Simulation summary

Within r2SCAN, AgO5PZr (No. 15) (remark: without LO-TO splitting) is found to have a highest phonon wavenumber at q = 0 (without LO–TO splitting) of 1071 1/cm.
SrCaPt2Ga (C2) was studied in HISS, where its volume per atom equals 23 Å³ per atom.
Al2Ga3P3Sb2 (No. 44) ((001) biaxial strain, ε_∥ = -3%, ε_⊥ = 0) was studied in PBE0, where its theoretical minimum direct energy gap equals 1.568 eV.
Al2Cd3Si2Sr2Zn (No. 5) was studied in r²SCAN+SOC (remark: doubtful: it includes the strain energy of another functional's geometry), where its E_f equals -0.3 eV per atom.
BaFSe2Y (No. 123) (under biaxial strain of -3% in the (001) plane) was studied in r2SCAN (remark: without LO-TO splitting), where its highest phonon wavenumber at q = 0 (without LO–TO splitting) equals 410 1/cm.
Within r²SCAN+SOC, Rh2Ta (No. 63) (under biaxial strain of -2.4% in the (010) plane) is found to have a volume per atom of 15 Å³ per atom.
Within r2SCAN, θ-Al2O3 (No. 12) (3 GPa) is found to have a lowest ω_opt(Γ) (< 0 if imaginary) of 200.0 1/cm, a lattice thermal conductivity (κ_xx + κ_yy + κ_zz)/3 at 300 K of 43.70 W/(m·K) and a mean κ_lat of the monoisotopic crystal at T = 300 K of 43.79 W/(m·K). In the lab, Al2O3 (R-3c) at ambient pressure shows a thermal conductivity of 29 W/(m K) (density 3800 kg/m3).
Within r2SCAN, wurtzite-derived N2SiZn (under biaxial strain of +1% in the (001) plane) is found to have a cell length a of 5.287 Å, a cell parameter along the b axis of 6.316 Å, a length of lattice vector c of 4.999 Å, a density of 4.834 g/cm³, an average distance from each atom to its closest neighbor of 1.821 Å and a d_min(Zn–first shell) of 2.044 Å. In the lab, N2SiZn (Pna21) shows a = 5.246, b = 6.28, c = 5.022 Å (powder XRD, on the paper's own axes).
Within r2SCAN, As3B5N2 (No. 160) is found to have an electronic DOS in a window of about ±0.2 eV centered on the Fermi energy of 0.016 states/eV per atom.
Within LDA, PtSn8Zn3 (No. 221) is found to have a volume per atom of 23 Å³ per atom.
Ga4P2AsSb (P3m1) was studied in r2SCAN, where its lowest ω_opt(Γ) (< 0 if imaginary) equals 44.43 1/cm.
AlBiF6 (No. 148) (4 GPa) was studied in PBEsol, where its lowest ω_opt(Γ) (< 0 if imaginary) equals 111.1 1/cm.
Within MACE-MPA-0 (machine-learned potential), AlInLi2S2Se2 (No. 1) (remark: without LO-TO splitting) is found to have a highest phonon wavenumber at q = 0 (without LO–TO splitting) of 396 1/cm.
Within HSE06, KBC (P-6m2) is found to have a theoretical energy gap of 0.6 eV.
RuAl2 (Fddd) (-3% biaxial strain in the (001) plane) was studied in PET-MAD-S 1.6 (machine-learned potential), where its energy relative to the unstrained structure equals 28.54 meV per atom and its average in-plane normal stress (+ tensile, − compressive) equals -11.99 GPa.
Within PBEsol+SOC, PtTa (No. 129) is found to have an electronic DOS in a window of about ±0.2 eV centered on the Fermi energy of 0.475 states/eV per atom and an average band velocity magnitude at E_F of 5.470 10⁵ m/s.